Calculated properties

With r2SCAN+U, we obtain for MoMgLa₂O₆ (P1̄, triclinic) a shear modulus of 65 GPa and a Young's modulus of 172 GPa.

Calculations on ZnCdSe₂ (Pna2₁, orthorhombic) with r2SCAN+rVV10 yield a density of 5.52 g/cm³, an energy above competing phases of 5 meV/atom and a cohesive energy of 2.88 eV/atom.

Calculations on beta-MgPd3 (Pm-3m) with DFT (r2SCAN) yield a width of the hyperbolic range of photon energy of 0.00 eV, a chroma C* of 1.5, a lightness L* of 81, a redness a* of 0.00, a yellowness b* of -1 and a least plasma energy over polarisations of 6.10 eV.

Calculations on the (31-1) surface of NiRhB (C2/m) (no spin) with DFT (r2SCAN) yield a surface energy of 2.12 J/m².

With phonons alone in r2SCAN, at 300 K, we obtain for Ti₈CN₂ (C2/m, monoclinic) a mean free path of electrons at 300 K in r2SCAN, with any correction for spin-orbit coupling of 4.8 nm and a phonon-limited resistivity at 300 K of 88.35 μΩ cm.

Calculations on Y6In2O (Fm-3m) with r2SCAN+rVV10 yield a chroma C* of 7, a lightness L* of 78, a redness a* of 3, a yellowness b* of 6, a least plasma energy over polarisations of 1.59 eV and a ratio of the second-greatest to the greatest of the three principal plasma energies of 1.

Calculations on SnMgTm (I4/mmm, tetragonal) with DFT (r2SCAN) yield a shear modulus of 43 GPa and a Young's modulus of 105 GPa.

Calculations on Hg₂KCl₅ (P2₁/m, monoclinic) with r2SCAN+rVV10 (remark: without LO-TO splitting) yield a highest zone-center phonon frequency of 343 cm⁻¹.

With DFT (r2SCAN), we obtain for ZnCd₃O₄ (Cmmm, orthorhombic) a formation energy of -1.28 eV per atom.

Calculations on Ir₂Ru (Immm, orthorhombic) with DFT (r2SCAN) yield a mean linear thermal expansion at 300 K in the full quasi-harmonic approximation by r2SCAN of 7.1 10⁻⁶/K and a share of the positive part of the expansion at 300 K that modes with a negative Grüneisen parameter cancel, by r2SCAN of 0.00 %.

With r2SCAN, from the Fermi surface, we obtain for β-AlLi (Fd3̄m, cubic) a mean plasma frequency of 2.64 eV.

With hybrid DFT (HSE06), we obtain for GaAsO₄ (C222₁, orthorhombic) a calculated band gap of 5.44 eV.

Calculations on SnNa₄O₄ (P1̄, triclinic) with r2SCANh yield a calculated band gap of 3.59 eV.

Calculations on NiMg₃O₄ (Pm3̄m, cubic) with Boltzmann equation in r2SCAN yield a mean width of the phonons, as a share of their frequency, in r2SCAN at 300 K of 0.8 %.

Calculations on BiAg₅O₄ (P2₁/c, monoclinic) (wavelength: 248, thickness: 2000, diameter: 50, bias: 3, gap: HSE06, bands: semilocal) with a photodiode's simulation (drift-diffusion, with HSE06's gap and AMSET on r2SCAN's bands) yield a photodiode bandwidth of 0.19 GHz, a quantum efficiency at 248 nm of 100 %, a bandwidth-efficiency product of 0.19 GHz and a saturation current density of 12.4 A/cm².

With r2SCAN+rVV10, we obtain for antiperovskite Sr₃SbN a lattice thermal conductivity along a at 300 K by the Boltzmann equation in r2SCAN of 2.78 W/(m K), a lattice thermal conductivity along b at 300 K by the Boltzmann equation in r2SCAN of 2.78 W/(m K), a lattice thermal conductivity along c at 300 K by the Boltzmann equation in r2SCAN of 2.78 W/(m K), a free path beyond which half of the heat is carried at 300 K by the Boltzmann equation in r2SCAN of 4.7 nm, a mean lattice thermal conductivity with one isotope of each element at 300 K by the Boltzmann equation in r2SCAN of 2.79 W/(m K) and a share of the heat-carrying phonons' scattering that is by four-phonon collisions at 300 K by the Boltzmann equation in r2SCAN of 14.4 %.

Calculations on Mg₂CaF₆ (C2/m, monoclinic) with DFT (r2SCAN) yield a density of 2.87 g/cm³, an energy above competing phases of 41 meV/atom and a cohesive energy of 5.13 eV/atom.

Calculations on ZnCN₂ (I4̄2d, tetragonal) (element: N, hole: whole) with r2SCAN, with a whole hole yield a first inflection of the N K edge with a whole hole of 400.1 eV, a first peak of the N K edge with a whole hole of 400.6 eV, a cross-section at the first peak of the N K edge with a whole hole of 2.235 Mb and a tallest peak of the N K edge with a whole hole of 400.6 eV.

Calculations on Mg2CdSe3 (Cc) with Boltzmann equation in r2SCAN+rVV10 yield a ratio of the best direction's lattice thermal conductivity to the worst's at 300 K by the Boltzmann equation in r2SCAN of 1.16, a lattice thermal conductivity in its worst direction at 300 K by the Boltzmann equation in r2SCAN of 4.95 W/(m K), a mean width of the phonons, as a share of their frequency, at 300 K by the Boltzmann equation in r2SCAN of 1.01 % and a mean lattice thermal conductivity at 300 K by the Boltzmann equation in r2SCAN of 5.30 W/(m K).

Calculations on Zr4NbN4 (I4/m) with DFT (r2SCAN) yield a bulk modulus of 236 GPa.

With DFT (r2SCAN), we obtain for LiVF5 (C2/c) a volume of 12.2 Å³ per atom.

Measurements on GaIn3As4 (alloy, F-43m) find an electron mass of 0.039 m_e (30 nm, 4.2 K, far-infrared cyclotron resonance). With r2SCAN+rVV10, without spin-orbit coupling, over all directions, we obtain for luzonite-type GaIn₃As₄ (P4̄3m, cubic) a mean electron effective mass of 0.03 electron masses.

Calculations on the Pb₂PoTe (213̄4) surface (R3̄m, rhombohedral) with r2SCAN+rVV10 yield a surface energy of 0.39 J/m².

With DFT (r2SCAN), we obtain for TlHg₃Li₆ (P2₁/m, monoclinic) a density of 7.83 g/cm³, an energy above competing phases of 4 meV/atom, a cohesive energy of 1.62 eV/atom and a states at Fermi level of 0.28 per eV per atom.